| Compound | Symmetry | System | observed | Method | Remark | Result |
|---|---|---|---|---|---|---|
| MgO(001) slab | - | d_slab = 4.2 Å | surface energy 1.2 J/m² ((001) face, extrapolated to 0 K) | GGA-PBE | doubtful: it includes the strain energy of another functional's geometry | surface energy per unit area 0.80 J/m^2 |
| W2MoSi6 | Fmmm | neutral W vacancy, 27-atom cell | - | optB88-vdW | - | mean density of states in a window of roughly ±0.4 eV centred on EF 0.157 states/eV per atom |
| MgZnGeO₄ | C2/m | N_O center (site 1 of 3), 6.25% N doping | - | GGA-PBE | - | net μ_spin per cell 0.999 μ_B; maximum spin magnetic moment on a single atom 0.382 μ_B |
| beta-HGaO₂ | - | - | HGaO2 (Pnma): volume 8.19 Å³/atom (diffraction) | MACE-MPA-0 (machine-learned potential) | - | average volume per atom 8.2 Å³/atom |
| B₂NP(112̄0) slab | R3m | d_slab = 7.2 Å | - | GGA-PBEsol | - | surface energy per unit area 0.72 J/m^2 |
| Ti3CN2 | I4/mmm | (001) surface, 12.7 Å film | - | WC | - | mean density of states in a window of roughly ±0.2 eV centred on EF 0.356 states/eV per atom |
| In2Ga3PAs4 | Cm | Fe substituting for Ga (site 2 of 3), 1 in 9 | - | r²SCAN+rVV10 | - | net μ_spin per cell 4.98 μ_B; maximum spin magnetic moment on a single atom 3.581 μ_B |
| RbAuSe | Cmcm | V_Au⁰ center, 24-atom supercell at +1.5% (001) epitaxial strain | - | GGA-PBEsol | doubtful: the moment doesn't fit the electron count, so bands are partly filled on this k-mesh | net μ_spin per cell 0.757 μ_B; maximum spin magnetic moment on a single atom 0.081 μ_B |
| Ga3Al2As4Sb | Cm | P substituting for As (site 2 of 4), 1 in 12 | - | PET-OMAD-S+D3(BJ) (machine-learned potential) | - | substitution energy -0.16 eV |
| VWSi₄(110) slab | C2/m | d_slab = 11.7 Å | - | r²SCAN | - | surface energy per unit area 2.35 J/m^2 |
| C15 YRh₂ | - | Rh_Y⁰ center, 24-site supercell | - | GGA-PBE | - | mean density of states in a window of roughly ±0.4 eV centred on EF 0.884 states/eV per atom |
| Al6P5N | P31m | neutral H interstitial, 36-atom cell | - | PBE+D3(BJ) | doubtful: the moment doesn't fit the electron count, so bands are partly filled on this k-mesh | net μ_spin per cell 0.853 μ_B; maximum spin magnetic moment on a single atom 0.214 μ_B |
| Ni3Cu2Al5 | P4/mmm | (110) surface, 6.2 Å film | - | PET-OMat-S (machine-learned potential) | - | surface energy per unit area 1.32 J/m^2 |
| ordered InP₀.₄As₀.₆ | R3m | - | - | MACE-MPA-0+D3(BJ) (machine-learned potential) | without LO-TO splitting | highest Γ-point phonon frequency 328 cm-1 |
| beta-LiPb | Pm3̄m | V_Pb⁰ center, 32-site supercell | - | r²SCAN | - | mean density of states in a window of roughly ±0.4 eV centred on EF 0.339 states/eV per atom |
| GaAlN2 | P3m1 | Mn substituting for Al (site 2 of 3), 1 in 12 | - | r²SCAN | - | lattice parameter along the a axis 3.158 Å; lattice parameter c 15.24 Å; average distance from the impurity site to the 4 nearest atoms 1.972 Å; volumetric strain based on volume per atom 0.574 % |
| YIn3 | - | (111) film, about 11 Å thick, with Tl for the outermost In | - | GGA-PBE | doubtful | mean density of states in a window of roughly ±0.2 eV centred on EF 0.599 states/eV per atom |
| Pb₂HfTiO₆ | P4mm | V_O⁰ center (next to 1 Hf and 1 Ti), 30-site supercell | - | GGA-PBEsol | - | mean outward relaxation of the nearest neighbours around the defect 0.082 Å; largest host-atom relaxation distance 0.244 Å |
| rutile TiO2 | P42/mnm | (100) surface, 11.5 Å film | TiO2 (P42/mnm): ionisation energy 8 eV ((110) face) | revPBE | - | IP 7.47 eV |
| ordered Hf₀.₅Zr₀.₅S₂ | P2₁/m | 2D sheet, layer number N = 1 | - | HSE06@PBE | - | calculated min. direct gap 2.119 eV |
| cuprite-type Ag₂O(111) slab | - | d_slab = 10.7 Å | - | vdW-DF-C09 | - | IP 4.96 eV |
| Fe(001) slab | Fm3̄m | d_slab = 3.4 Å | Fe (phase not stated): mean surface energy 2.1 J/m² (generally measured just below melting point) | GGA-PBE | doubtful | surface energy per unit area 3.25 J/m^2 |
| Al2SeS | P3m1 | As substituting for S (site 2 of 4), 1 in 12 | - | PBE+D3(BJ) | - | maximum spin magnetic moment on a single atom 0.206 μ_B |
| YSc₂F₉ | P3̄m1 | - | - | GGA-PBE | - | heat of formation -4.02 eV atom⁻¹ |
| Nb₂CSn MAX phase | - | V_Sn⁰ center, 32-atom host supercell, chemical potentials taken from the elemental phases | - | r²SCAN+rVV10 | doubtful: it includes the strain energy of another functional's geometry | formation energy 1.46 eV |
| CuSnO2 | P4mm | sheet, 1 layer | - | PBE+D3(BJ) | - | heat of formation -0.73 eV atom⁻¹ |
| Li₁₂WMoN₈ | P4̄m2 | V_Li⁰ center (site 1 of 4), 44-site supercell | - | GGA-PBEsol | - | mean outward relaxation of the nearest neighbours around the defect 0.104 Å; largest host-atom relaxation distance 0.195 Å |
| InGaAsSb(112̄0) slab | P3m1 | d_slab = 8.6 Å | - | vdW-DF-cx | - | electron affinity χ 3.69 eV |
| BaZrTe₆ | Amm2 | - | - | PET-OMat-S (machine-learned potential) | doubtful: it includes the strain energy of another functional's geometry | heat of formation -0.67 eV atom⁻¹ |
| chalcopyrite MgSnAs₂(110) slab | I4̄2d | d_slab = 4.3 Å | - | HSE06@PBE | - | IP 5.82 eV |
| Th₂Ga | I4/mcm | - | volume 27.75 Å³/atom (diffraction) | PET-MAD-S 1.6 (machine-learned potential) | - | average volume per atom 27.3 Å³/atom |
| PdNi2 | P-3m1 | (11-20) surface, 5.3 Å film | - | GGA-PBE | - | E_vac − EF 4.61 eV |